{"formula": "trigonal SnZrWSe6", "sg": "P3m1, no. 156", "case": "at 4 GPa", "xc": "PBE+rVV10L", "near-Fermi-level density of states (DOS, window half-width ≈ 0.2 eV) [states/eV per atom]": 0.242}
{"formula": "orthorhombic BaCaCu2O4", "sg": "Amm2, no. 38", "case": "at 2 GPa", "xc": "DFT-PBE", "near-Fermi-level density of states (DOS, window half-width ≈ 0.2 eV) [states/eV per atom]": 0.190}
{"formula": "orthorhombic TaV2W3", "sg": "Cmmm, no. 65", "case": "-1.5% uniaxial strain along [100]", "xc": "DFT (LDA)", "near-Fermi-level density of states (DOS, window half-width ≈ 0.2 eV) [states/eV per atom]": 0.758, "strain-induced change in total energy [meV atom⁻¹]": 2.790, "σ (uniaxial, tension positive) [GPa]": -4.297}
{"formula": "rhombohedral Ta3Nb2C5", "sg": "R-3m, no. 166", "xc": "LDA (VWN)", "near-Fermi-level density of states (DOS, window half-width ≈ 0.2 eV) [states/eV per atom]": 0.331}
{"formula": "trigonal InBSb2", "sg": "P3m1, no. 156", "xc": "DFT-PBEsol", "near-Fermi-level density of states (DOS, window half-width ≈ 0.2 eV) [states/eV per atom]": 0.247, "mean magnitude of the group velocity on the Fermi surface [10⁵ m/s]": 5.102}
{"formula": "cubic Zr3Cu", "sg": "Pm-3m, no. 221", "xc": "DFT (LDA)", "near-Fermi-level density of states (DOS, window half-width ≈ 0.2 eV) [states/eV per atom]": 1.252, "mean magnitude of the group velocity on the Fermi surface [10⁵ m/s]": 2.904}
{"formula": "NbWSSe3", "sg": "P3m1", "case": "-1% biaxial strain in the (0001) plane", "xc": "r2SCAN+D3(BJ)", "near-Fermi-level density of states (DOS, window half-width ≈ 0.2 eV) [states/eV per atom]": 0.463, "strain-induced change in total energy [meV atom⁻¹]": 3.266, "avg. in-plane stress (+ = tension) [GPa]": -2.384}
{"formula": "orthorhombic CrW2CN2", "sg": "Imm2, no. 44", "case": "on the lattice of CrNb2CN2", "xc": "DFT-PBEsol", "near-Fermi-level density of states (DOS, window half-width ≈ 0.2 eV) [states/eV per atom]": 0.511, "spin polarization P close to the Fermi level [%]": 26.19, "largest on-site spin moment [μ_B]": 2.360}
{"formula": "TiTaNi4", "sg": "F-43m", "xc": "rSCAN", "near-Fermi-level density of states (DOS, window half-width ≈ 0.2 eV) [states/eV per atom]": 1.099, "spin polarization P close to the Fermi level [%]": 42.16, "largest on-site spin moment [μ_B]": 0.610}
{"formula": "cubic Ge7C", "sg": "P-43m, no. 215", "xc": "DFT-r2SCAN", "near-Fermi-level density of states (DOS, window half-width ≈ 0.2 eV) [states/eV per atom]": 0.070}
{"formula": "tetragonal MgCuAsBr", "sg": "P4/mmm, no. 123", "xc": "DFT-PBE", "near-Fermi-level density of states (DOS, window half-width ≈ 0.2 eV) [states/eV per atom]": 0.605, "mean magnitude of the group velocity on the Fermi surface [10⁵ m/s]": 4.425}
{"formula": "tetragonal CePdGa6", "sg": "P4/mmm, no. 123", "case": "-3% biaxial strain in the (100) plane, other dimensions held", "xc": "DFT-PBEsol", "remark": "doubtful: the average over energy may be far from the value at the Fermi level itself, and can even change the other way", "near-Fermi-level density of states (DOS, window half-width ≈ 0.2 eV) [states/eV per atom]": 0.714}
{"formula": "trigonal SiGe5C2", "sg": "P3m1, no. 156", "xc": "rev-vdW-DF2", "near-Fermi-level density of states (DOS, window half-width ≈ 0.2 eV) [states/eV per atom]": 0.210}
{"formula": "cubic Cr3Si", "sg": "Fm-3m, no. 225", "xc": "DFT-PBEsol", "near-Fermi-level density of states (DOS, window half-width ≈ 0.2 eV) [states/eV per atom]": 0.859, "mean magnitude of the group velocity on the Fermi surface [10⁵ m/s]": 2.972, "spin polarization P close to the Fermi level [%]": -1.88, "G_Hill [GPa]": 93.44, "Hill-averaged Young's modulus [GPa]": 247.3, "elastic modulus C11 [GPa]": 301.9, "lab value": "Cr3Si (Pm-3n): shear modulus 137 GPa, Young's modulus 342 GPa (single crystal, Voigt-Reuss mean of ultrasonic elastic constants)"}
{"formula": "monoclinic Li2CuO2", "sg": "C2/c, no. 15", "case": "-1.5% uniaxial strain along [100]", "xc": "DFT-PBEsol", "near-Fermi-level density of states (DOS, window half-width ≈ 0.2 eV) [states/eV per atom]": 0.684, "strain-induced change in total energy [meV atom⁻¹]": 0.821, "σ (uniaxial, tension positive) [GPa]": -1.717}
{"formula": "trigonal CoPt2Si6", "sg": "P-3m1, no. 164", "xc": "AM05", "near-Fermi-level density of states (DOS, window half-width ≈ 0.2 eV) [states/eV per atom]": 0.185}
{"formula": "ThNi2", "sg": "P6/mmm", "xc": "DFT-PBEsol", "near-Fermi-level density of states (DOS, window half-width ≈ 0.2 eV) [states/eV per atom]": 1.095, "mean magnitude of the group velocity on the Fermi surface [10⁵ m/s]": 2.944}
{"formula": "monoclinic Ti3NiSi4", "sg": "Pm, no. 6", "case": "+2% biaxial strain in the (001) plane", "xc": "DFT-PBE", "near-Fermi-level density of states (DOS, window half-width ≈ 0.2 eV) [states/eV per atom]": 0.494, "strain-induced change in total energy [meV atom⁻¹]": 3.967, "avg. in-plane stress (+ = tension) [GPa]": 2.125}
{"formula": "HgZnOSe", "sg": "P3m1", "xc": "r2SCAN+rVV10", "near-Fermi-level density of states (DOS, window half-width ≈ 0.2 eV) [states/eV per atom]": 0.292, "mean magnitude of the group velocity on the Fermi surface [10⁵ m/s]": 2.790}
{"formula": "hexagonal MgY2GeS6", "sg": "P-6m2, no. 187", "case": "at 2 GPa", "xc": "DFT-PBE", "near-Fermi-level density of states (DOS, window half-width ≈ 0.2 eV) [states/eV per atom]": 0.390}
{"formula": "Sc2Sn2S5", "case": "sheet, on the lattice of Sc2Ge2S5", "xc": "DFT-r2SCAN", "near-Fermi-level density of states (DOS, window half-width ≈ 0.2 eV) [states/eV per atom]": 0.112}
{"formula": "MoZrSe2Te2", "case": "nanosheet", "xc": "DFT-PBE", "near-Fermi-level density of states (DOS, window half-width ≈ 0.2 eV) [states/eV per atom]": 0.641, "spin polarization P close to the Fermi level [%]": -9.77, "largest on-site spin moment [μ_B]": 0.233}
{"formula": "tetragonal CoNiGeSi", "sg": "P4mm, no. 99", "case": "on the lattice of PtNiGeSi", "xc": "WC", "near-Fermi-level density of states (DOS, window half-width ≈ 0.2 eV) [states/eV per atom]": 0.600, "mean magnitude of the group velocity on the Fermi surface [10⁵ m/s]": 2.746, "largest on-site spin moment [μ_B]": 0.320}
{"formula": "rhombohedral InGaNAs", "sg": "R3m, no. 160", "xc": "DFT-PBE", "near-Fermi-level density of states (DOS, window half-width ≈ 0.2 eV) [states/eV per atom]": 0.298}
{"formula": "rhombohedral InGaCuO4", "sg": "R3m, no. 160", "case": "+1.5% uniaxial strain along [11-20]", "xc": "DFT-PBE", "near-Fermi-level density of states (DOS, window half-width ≈ 0.2 eV) [states/eV per atom]": 0.268, "spin polarization P close to the Fermi level [%]": -89.11, "largest on-site spin moment [μ_B]": 0.616, "strain-induced change in total energy [meV atom⁻¹]": 0.473, "σ (uniaxial, tension positive) [GPa]": 1.021}
{"formula": "Sr2SnNbO6", "sg": "P4/mmm", "xc": "rSCAN", "near-Fermi-level density of states (DOS, window half-width ≈ 0.2 eV) [states/eV per atom]": 0.350}
{"formula": "FeNiSbBr", "sg": "P3m1", "xc": "DFT-PBE", "near-Fermi-level density of states (DOS, window half-width ≈ 0.2 eV) [states/eV per atom]": 1.266, "mean magnitude of the group velocity on the Fermi surface [10⁵ m/s]": 1.771, "spin polarization P close to the Fermi level [%]": -64.89, "largest on-site spin moment [μ_B]": 2.110}
{"formula": "cubic V2MoRu", "sg": "Fm-3m, no. 225", "case": "at 1.5 GPa", "xc": "WC", "near-Fermi-level density of states (DOS, window half-width ≈ 0.2 eV) [states/eV per atom]": 0.538}
{"formula": "WMoN2", "sg": "Pmma", "case": "+2% uniaxial strain along [010]", "xc": "DFT (LDA)", "near-Fermi-level density of states (DOS, window half-width ≈ 0.2 eV) [states/eV per atom]": 0.424}
{"formula": "CsCl-type InSe", "xc": "revTPSS", "remark": "doubtful", "near-Fermi-level density of states (DOS, window half-width ≈ 0.2 eV) [states/eV per atom]": 0.326}
{"formula": "cubic perovskite SrNbO3", "sg": "Pm-3m", "xc": "DFT (LDA)", "near-Fermi-level density of states (DOS, window half-width ≈ 0.2 eV) [states/eV per atom]": 0.233}
{"formula": "hexagonal TaNbCN", "sg": "P63mc, no. 186", "case": "+0.8% biaxial strain in the (0001) plane", "xc": "LAK", "near-Fermi-level density of states (DOS, window half-width ≈ 0.2 eV) [states/eV per atom]": 0.270}